First-principles data

| Compound | Symmetry | System | lab value | Method | Remark | Result |
|---|---|---|---|---|---|---|
| monoclinic BaSrPt₂Al₃ | Cm, #8 | - | - | r2SCAN meta-GGA | - | volume 23.2 Å³ per atom |
| rhombohedral LaYSbP | R3m, #160 | - | - | DFT (PBEsol) | - | density of states within about 0.2 eV of the Fermi level 0.186 states/eV per atom; mean Fermi velocity 5.577 10⁵ m/s; shear modulus (Hill average) 39.64 GPa; Young's modulus (Hill average) 100.4 GPa; elastic constant C11 117.4 GPa; elastic constant C12 38.66 GPa |
| orthorhombic V₃GeN | Cmcm, #63 | biaxially strained by +3.6% in the (001) plane | - | optB86b-vdW | - | theoretical band gap 0.00 eV |
| monoclinic In₂NbSbO₈ | P2, #3 | - | - | DFT (PBEsol) | - | mean distance from the Sb site to its 6 nearest neighbours 2.009 Å |
| tetragonal FePd₃ | I4/mmm, #139 | - | FePd3 (Pm-3m): formation enthalpy -63.99 kJ/mol (high-temperature direct synthesis calorimetry) | RPA@PBEsol | doubtful: it includes the strain energy of another functional's geometry | energy of formation -0.18 eV per atom |
| CoPtNi | P3m1 | +1.5% biaxial strain in the (11-20) plane | - | EAM (force field) | - | volume 12.4 Å³ per atom |
| Ge3SeTe2 | Pmmn | - | - | r2SCAN meta-GGA | - | lattice constant a 4.157 Å; lattice constant b 12.44 Å; lattice constant c 5.993 Å; density 5.917 g/cm³; mean distance to the nearest neighbour 2.760 Å; shortest distance from Te to its first shell of neighbours 2.875 Å |
| tetragonal Li₂MgCdSb₂ | P4̄m2, #115 | lattice parameters set to Li₂MgCdBi₂ values | - | DFT (PBEsol) | - | elastic constant C13 16.44 GPa; elastic constant C33 54.72 GPa; elastic constant C44 25.56 GPa; Poisson's ratio (Hill average) 0.191; longitudinal speed of sound in a polycrystal 3.779 km/s; transverse speed of sound in a polycrystal 2.336 km/s |
| Cu2VCl6 | R3 | - | - | r2SCAN+D3(BJ) | - | largest spin moment on one atom 1.599 μB |
| Li3ClI2 | Imm2 | - | - | DFT-LDA | - | hole mass (harmonic mean over directions) 1.055 m_e |
| triclinic LiBaSbICl₅ | P1, #1 | - | - | PET-OMat-S (machine-learned potential) | - | lowest optical phonon at the zone centre (negative if imaginary) 42.95 cm⁻¹ |
| cubic ZrO2 | Fm-3m | - | Young's modulus 200 GPa (cubic, ceramic, 293 K), C11 410 GPa (cubic, single crystal, Y2O3-stabilised, 4-20 wt% Y2O3), C12 110 GPa (cubic, single crystal), C44 60 GPa (cubic, single crystal, Y2O3-stabilised, 4-20 wt% Y2O3); ZrO2 (monoclinic, P21/c): shear modulus 97 GPa (polycrystal, extrapolated to zero porosity) | r2SCAN meta-GGA | - | shear modulus (Hill average) 115.8 GPa; Young's modulus (Hill average) 302.0 GPa; elastic constant C11 564.4 GPa; elastic constant C12 103.5 GPa; elastic constant C44 70.19 GPa |
| orthorhombic Y₃InS₆ | Cmc2₁, #36 | - | - | DFT-LDA | doubtful | hole mass (harmonic mean over directions) 0.633 m_e |
| hexagonal Sb2Te | P-3m1 | - | - | vdW-DF-cx | - | density of states within about 0.2 eV of the Fermi level 0.066 states/eV per atom |
| monoclinic Ca₂CoWO₆ | P2₁/c, #14 | AFM, alternating (001) planes | - | SOGGA | - | net moment 0.00 μB per atom |
| orthorhombic CoPd₄In | Cmmm, #65 | - | - | vdW-DF-cx | doubtful: it includes the strain energy of another functional's geometry | energy of formation -0.13 eV per atom |
| fct PtFe | - | - | volume 13.80 Å³/atom (diffraction) | GAM | not the ground state | volume 14.4 Å³ per atom |
| ZnSc4As4S | R3m | -1.5% uniaxial strain along [11-20], other dimensions held | - | MACE-MPA-0+D3(BJ) (machine-learned potential) | - | energy relative to the unstrained cell 1.032 meV/atom; uniaxial stress, positive in tension -0.899 GPa |
| PtCo3 | Pm-3m | -1.6% biaxial strain in the (110) plane | - | MEAM (force field) | - | volume 12.4 Å³ per atom |
| orthorhombic NbMoSe₄ | Cmm2, #35 | - | - | DFT-LDA | - | density of states within about 0.2 eV of the Fermi level 0.615 states/eV per atom |
| monoclinic Ru₂NiCu₅ | C2/m, #12 | - | - | DFT (PBEsol) | - | volume 12.0 Å³ per atom |
| CsHgAlCl6 | P312 | - | - | r2SCAN meta-GGA | - | energy of formation -1.55 eV per atom |
| triclinic C₃₄H₃₀N₄S₂ | P1̄, #2 | - | - | revM06 | - | theoretical band gap 2.36 eV |
| monoclinic AgMnTe₂ | Cm, #8 | - | - | rMS-RPBEl | - | net moment 0.00 μB per atom |
| trigonal La₂Pd₆In | P3̄m1, #164 | - | - | DFT (PBEsol) | doubtful | density of states within about 0.2 eV of the Fermi level 0.326 states/eV per atom |
| tetragonal Ti₂InAl | P4/mmm, #123 | biaxially strained by -1.6% in the (100) plane | - | DFT-LDA | - | theoretical band gap 0.00 eV |
| tetragonal Y₂NbVO₈ | I4̄m2, #119 | - | - | HSE06 hybrid DFT | - | lattice constant a 7.178 Å; lattice constant c 6.461 Å; density 4.485 g/cm³; mean distance to the nearest neighbour 1.854 Å; shortest distance from Nb to its first shell of neighbours 1.829 Å; longest distance from Nb to its first shell of neighbours 1.829 Å |
| hexagonal Pt₂In | P6₃/mmc, #194 | +2% biaxial strain in (0001), no Poisson relaxation | - | LDA (VWN) | - | density of states within about 0.2 eV of the Fermi level 0.369 states/eV per atom |
| orthorhombic Ti₂MoN₃ | Immm, #71 | under 3 GPa | - | AM05 | - | theoretical band gap 0.00 eV |
| monoclinic C₂₂H₈NiO₆S₁₂ | P2₁/c, #14 | under 1.5 GPa | - | rev-vdW-DF2 | - | theoretical smallest direct gap 0.596 eV |
| MnCo2PtNi4 | P4/mmm | - | - | DFT (PBEsol) | - | lattice constant a 3.528 Å; lattice constant c 7.217 Å; density 11.14 g/cm³; mean distance to the nearest neighbour 2.492 Å |
| monoclinic Li₂GeTe₃ | Cm, #8 | Cm-type ordering | - | PBEsol+D3(BJ) | - | hole mass (harmonic mean over directions) 0.733 m_e |